Simulation summary

According to N12, BaGa$_2$Te$_4$ (barium gallium telluride) in P4/nbm, No. 125 has an electron effective mass m* of 0.23 m_0.

At the CHGNet 0.3.0 (machine-learned potential) level, NiCu$_2$ intermetallic in P-3m1, No. 164 (+0.75% uniaxial strain parallel to [11-20]) shows an average volume per atom of 11 Å^3/atom.

According to PET-OMAD-S (machine-learned potential), Ba$_2$Ca$_2$GaSn intermetallic in P-1, No. 2 has a K$_0$ of 21 GPa.

At the optB88-vdW level, KInO$_2$ (potassium indium oxide) in R-3m, No. 166 shows a lowest q = 0 optical phonon frequency ν$_{opt}$ (minus sign if imaginary) of 115.3 cm⁻¹.

According to DFT-PBEsol, Rh$_2$PdZn$_3$ intermetallic in P4/mmm, No. 123 has an average volume per atom of 13 Å^3/atom.

According to SevenNet-0+D3(BJ) (machine-learned potential), barium hexafluoronickelate(IV) in R-3m, No. 166 (-1% uniaxial strain parallel to [1-100]) has a ΔE vs. the undeformed cell of 0.226 meV atom⁻¹ and a stress along the uniaxial loading direction (positive for tension) of -0.542 GPa.

According to DFT-PBEsol, ZrWVN2 in Cc has an average volume per atom of 12 Å^3/atom.

According to DFT-PBEsol, Pd$_2$Te$_2$SeS in Pm, No. 6 has a density of states within about 0.2 eV of the Fermi energy of 0.449 states/eV per atom, a Voigt–Reuss–Hill shear modulus of 27.54 GPa, a Young's modulus E in the Hill approximation of 73.70 GPa, a direction-averaged ω$_p$ of 4.822 eV, a directionally averaged resistivity–mean free path product of 14.44 10⁻¹⁶ Ω m² and a VRH Poisson's ratio of 0.338.

According to rMGGAC, Ag2Ga2SeSTe2 in C2 (+1% biaxial strain in the (001) plane, other dimensions held) has a computed direct gap E$_g$,dir of 1.688 eV.

Experimentally, GeO2 (P42/mnm) has a volume of 9.20 Å³/atom (diffraction). At the PET-OMat-S (machine-learned potential) level, beta-cristobalite-type germanium(IV) oxide in I-42d, No. 122 shows an average volume per atom of 17 Å^3/atom.

According to LAK, HfCuAg intermetallic in I4mm, No. 107 has a formation energy of 0.1 eV atom⁻¹.

According to CHGNet 0.3.0 (machine-learned potential), stannite CZGeS ((001) biaxial strain, ε$_∥$ = -1.5%, ε$_⊥$ = 0) (remark: without LO-TO splitting) has a highest phonon wavenumber at q = 0 (without LO–TO splitting) of 276 cm⁻¹.

According to PET-OMat-S (machine-learned potential), ZrAgGa intermetallic in Amm2, No. 38 has a Θ$_D$ (elastic) of 300.4 K.

At the HSE06+BSE level, Ga$_7$AlN$_8$ (gallium aluminum nitride) in P3m1, No. 156 shows a refractive index n at 589 nm with electron-hole interaction of 2.340.

According to r²SCAN+D3(BJ), Li3SeF in Pm-3m has an average volume per atom of 12 Å^3/atom.

According to PET-OMat-S (machine-learned potential), V2Pt in Fmmm has a lowest q = 0 optical phonon frequency ν$_{opt}$ (minus sign if imaginary) of 124.6 cm⁻¹.

According to DFT (LDA), rock-salt InN in Fm-3m (-1.6% biaxial strain in the (110) plane) has a ΔE vs. the undeformed cell of 8.345 meV atom⁻¹ and an average in-plane stress (tensile positive) of -6.618 GPa.

At the rVV10 level, V$_2$Se (vanadium selenide) in P4/nmm, No. 129 shows a lowest q = 0 optical phonon frequency ν$_{opt}$ (minus sign if imaginary) of 43.47 cm⁻¹.

According to DFT (r2SCAN), TaAsO$_5$ in P4/n, No. 85 has a static k value of 15.

At the RS-DDH level, Na3LiSr2O4 in Cm (+2% biaxial strain in the (100) plane, other dimensions held) shows a computed bandgap energy of 5.5 eV.

At the DFT (r2SCAN) level, HfMoSi (hafnium molybdenum silicide) in Fmmm, No. 69 shows a room-temperature resistivity of 51 μΩ cm.

According to DFT (r2SCAN), GaAl5N4P2 in P3m1 (at 1.5 GPa) has a computed bandgap energy of 0.0 eV.

According to hybrid DFT (HSE06), GaAlSTeSe in P1, No. 1 (remark: doubtful: it includes the strain energy of another functional's geometry) has a GaAlSSe$_2$–GaAlSTe$_2$ mixing energy (Cc endmembers as reference) of 9.160 meV atom⁻¹.

At the DFT (r2SCAN) level, CdGaAlSSe3 in P1 shows a lowest q = 0 optical phonon frequency ν$_{opt}$ (minus sign if imaginary) of 66.18 cm⁻¹.

At the PET-OMAD-S (machine-learned potential) level, MoNb$_2$N$_3$ (molybdenum niobium nitride) in Cm, No. 8 shows a Voigt–Reuss–Hill shear modulus of 180.3 GPa, a Young's modulus E in the Hill approximation of 453.4 GPa, a VRH Poisson's ratio of 0.257, an isotropic aggregate V$_P$ of 8.000 km s⁻¹, a shear sound speed (polycrystalline) of 4.574 km s⁻¹ and a Θ$_D$ (elastic) of 693.3 K.

According to DFT (r2SCAN), digallium pentatelluride in I4/m, No. 87 (-1.2% uniaxial strain parallel to [001]) (remark: without LO-TO splitting) has a highest phonon wavenumber at q = 0 (without LO–TO splitting) of 235 cm⁻¹.

According to DFT (r2SCAN), germanium disulphide in I-42d, No. 122 ((110) biaxial strain, ε = +2.4%) has a ΔE vs. the undeformed cell of 4.034 meV atom⁻¹ and an average in-plane stress (tensile positive) of 1.106 GPa.

According to PET-OMAD-S (machine-learned potential), GeSn in Pmna (remark: metallic, and in good metals electrons carry most of the heat; the lattice part leaves out scattering by electrons, so may be too high) has a lattice thermal conductivity (κ$_{xx}$ + κ$_{yy}$ + κ$_{zz}$)/3 at 300 K of 6.787 W m⁻¹ K⁻¹ and a lattice thermal conductivity (κ$_{xx}$ + κ$_{yy}$ + κ$_{zz}$)/3 at 300 K with one isotope per element of 6.998 W m⁻¹ K⁻¹.

Experimentally, unstrained AlP (F-43m) has a band gap of 2.5 eV (4 K, excitonic edge of the indirect gap). At the hybrid DFT (HSE06) level, zinc-blende aluminum monophosphide ((111) biaxial strain, ε = -1.5%) shows a computed bandgap energy of 2.2 eV.

According to hybrid DFT (HSE06), Cd$_6$Te$_5$Se in Cm, No. 8 ((010) biaxial strain, ε = +0.75%) has a lattice parameter along the a axis of 22.85 Å, a cell parameter along the b axis of 4.560 Å, a lattice parameter c of 8.004 Å, a ρ$_{calc}$ of 5.579 g/cm3, a mean nearest-neighbour distance of 2.789 Å and a distance from selenium to the closest atom in its first coordination shell of 2.689 Å.

According to BLYP, PbSn$_4$Te$_5$ (lead tin telluride) in R-3m, No. 166 has a formation energy of -0.3 eV atom⁻¹.

At the DFT-PBEsol level, Au$_5$Ag intermetallic in P-62m, No. 189 ([0001]–[11-20] shear strain: +0.75%) shows a density of states within about 0.2 eV of the Fermi energy of 0.292 states/eV per atom, a ΔE vs. the undeformed cell of 0.077 meV atom⁻¹ and a stress in shear of 0.199 GPa.